Compound  Space group  Theory  Cell volume per atom [Å³ per atom]  expt.
Be<sub>3</sub>N<sub>2</sub>  Pn-3m  r2SCAN meta-GGA  6.7  Be3N2 (Ia-3): volume = 6.75 Å³/atom (diffraction)
Pt<sub>35</sub>SnS<sub>36</sub>  Pmm2  r²SCANh  18.7  -
wurtz-stannite Ag<sub>2</sub>CdSiS<sub>4</sub>  -  r2SCAN meta-GGA  22.2  -
ScCrTa<sub>2</sub>O<sub>8</sub>  Imm2  HSE06 hybrid DFT  11.3  -
BaMg<sub>16</sub>Zn<sub>15</sub>Te<sub>32</sub>  P-42m  HSEsol  31.3  -
CaYSc4O8  P21/m  r2SCAN meta-GGA  11.7  -
BaCu11Al2  Ibam  r2SCAN meta-GGA  14.4  -
TaNi<sub>4</sub>IrAuTe<sub>2</sub>  C2/m  r2SCAN meta-GGA  16.6  -
KYTiSnO<sub>6</sub>  P2<sub>1</sub>/c  r²SCAN+rVV10  12.8  -
Zr<sub>19</sub>N<sub>20</sub>  P2<sub>1</sub>/m  r2SCAN meta-GGA  12.3  -
Ta<sub>2</sub>Nb<sub>2</sub>BiSe  Pmma  r2SCAN meta-GGA  21.6  -
LiSn<sub>2</sub>Te<sub>3</sub>  P-3m1  r²SCAN+rVV10  28.7  -
KSb8Ti6  P6/mmm, hexagonal  r2SCAN meta-GGA  25.9  -
Al<sub>7</sub>Cr<sub>3</sub>Te<sub>14</sub>  P-3  r²SCAN+U+rVV10  30.4  -
CsPt<sub>3</sub>Ga<sub>4</sub>  P4/mmm  r2SCAN meta-GGA  23.0  -
Ru5Rh7  P3m1  r2SCAN meta-GGA  13.6  -